* hexagonal CoAl [P6$_{3}$/mmc, no. 194], in the CoCu lattice: GGA-PBE mean distance to the nearest neighbour 2.493 Å, mean distance from the Al site to its 12 nearest neighbours 2.531 Å
* orthorhombic Ti$_{3}$V$_{2}$N$_{5}$ [Immm, no. 71]: GGA-PBEsol density of states within about 0.2 eV of the Fermi level 0.612 states/eV per atom
* tetragonal SnGeSi$_{2}$N$_{4}$ [I$\bar{4}$, no. 82]: GGA-PBEsol volume 13 Å³ per atom
* In$_{3}$GaSe$_{3}$S, nanosheet: HSE06@PBE ionization potential 6.4 eV
* rhombohedral MgMnPCl [R3m, no. 160]: LDA (remark: not the ground state) density of states within about 0.2 eV of the Fermi level 0.538 states/eV per atom, mean Fermi velocity 2.326 10⁵ m/s, spin polarisation near the Fermi level 0.59 %, largest spin moment on one atom 3.063 μB
* orthorhombic RuPtPdNi [Pmmm, no. 47], in the FePtPdNi lattice: optB86b-vdW density of states within about 0.2 eV of the Fermi level 1.542 states/eV per atom, mean Fermi velocity 2.825 10⁵ m/s, largest spin moment on one atom 0.000 μB
* monoclinic SrTiGeO$_{5}$ [P2$_{1}$/c, no. 14], -2.4% isotropic strain within the (001) plane: GGA-PBEsol theoretical smallest direct gap 3.149 eV
* trigonal WMoN$_{2}$ [P$\bar{3}$m1, no. 164]: SevenNet-0 (machine-learned potential) elastic constant C44 101.6 GPa
* monoclinic Pd$_{3}$PtGe$_{2}$Ga$_{2}$ [Pm, no. 6]: vdW-DF theoretical band gap 0.0 eV
* orthorhombic LaPb$_{2}$NbO$_{6}$ [Pmm2, no. 25]: SevenNet-0+D3(BJ) (machine-learned potential) (remark: without LO-TO splitting) top optical phonon 801 cm⁻¹
* trigonal Ca$_{2}$Mg$_{4}$SbBi$_{3}$ [P3m1, no. 156]: PET-OMAD-S (machine-learned potential) lowest optical phonon at the zone centre (negative if imaginary) 41.36 cm⁻¹
* monoclinic B$_{6}$N$_{5}$As [Cm, no. 8]: GFN1-xTB (tight binding) theoretical band gap 2.1 eV
* TiSnTaSe$_{6}$, nanosheet: optB88-vdW energy of formation -0.7 eV per atom
* Na6O2BrI [P4/mmm], +0.5% biaxial strain in the (100) plane: PBE+D4 mean electron mass 0.29 electron masses
* TiWRh3Co3 [P-4m2]: r²SCAN density of states within about 0.2 eV of the Fermi level 0.631 states/eV per atom
* rhombohedral InGaO$_{3}$ [R3c, no. 161]: PET-MAD-S 1.6 (machine-learned potential) volume 11 Å³ per atom [measured: InGaO3 (P63/mmc): volume = 11.42 Å³/atom (diffraction)]